Simulation summary

crystal, symmetry, system, functional, remark, result, lab value
Li2NbO6Ta, No. 148, -, PET-OMat-S (machine-learned potential), -, volume 11.0 Å3/atom, -
Al6As2PSb3, No. 156, -, PET-OMat-S (machine-learned potential), -, volume 26.3 Å3/atom, -
MoO6W, No. 123, -, vdW-DF-cx, -, "near-Fermi-level density of states (DOS, window half-width ≈ 0.2 eV) 0.111 states/eV per atom", -
Ge6Rh4V3, No. 139, -, DFT (PBE), -, volume 15.6 Å3/atom, -
Ni6SbTe2, No. 107, (110) in-plane biaxial strain of -1%, DFT-LDA, -, a 3.739 Å; unit-cell parameter c 18.49 Å; calculated density 9.372 g cm⁻³; mean NN distance 2.493 Å; minimum distance from Te to its nearest neighbors 2.439 Å; longest center-to-vertex distance in the Te coordination polyhedron 2.675 Å, -
ClCrP, -, "ultrathin sheet, +3% in-plane uniaxial strain perpendicular to the shortest lattice vector, other dimensions fixed", WC, -, maximum spin magnetic moment on a single atom 2.381 μB; energy relative to the unstrained structure 5.400 meV atom⁻¹; uniaxial stress as force per unit width (positive for tension) 1.654 N/m, -
TiCrP, P-62m, -, DFT (PBEsol), -, a 6.344 Å; unit-cell parameter c 3.200 Å; calculated density 5.843 g cm⁻³; mean NN distance 2.379 Å, "a = 6.4, c = 3.29 Å (diffraction)"
As4In5P, No. 8, -, PET-OMat-S+D3(BJ) (machine-learned potential), without LO-TO splitting, maximum zone-center phonon frequency (no LO-TO splitting) 305 cm-1, -
K3O8Ta, No. 121, (001) in-plane biaxial strain of +0.8%, DFT (PBEsol), -, orientationally averaged effective hole mass (harmonic average) 3.718 m_0; energy relative to the unstrained structure 0.393 meV atom⁻¹; mean biaxial stress (tension positive) 0.766 GPa, -
PtPdAuCd, P2/m, +3% biaxial strain in the (001) plane, DFT (PBEsol), -, "near-Fermi-level density of states (DOS, window half-width ≈ 0.2 eV) 0.527 states/eV per atom; mean Fermi velocity ⟨v_F⟩ 5.590 10⁵ m/s; energy relative to the unstrained structure 22.71 meV atom⁻¹; mean biaxial stress (tension positive) 6.964 GPa", -
CdCu2O6Pb3, No. 99, with the lattice vectors of CdSn3Cu2O6, rev-vdW-DF2, -, mean NN distance 2.128 Å; average distance from the Pb site to its 4 nearest neighbors 2.335 Å, -
C4GeSi3Sn2, No. 156, "-2.25% (0001) biaxial strain, out-of-plane dimension fixed", DFT (PBEsol), -, "near-Fermi-level density of states (DOS, window half-width ≈ 0.2 eV) 0.145 states/eV per atom", -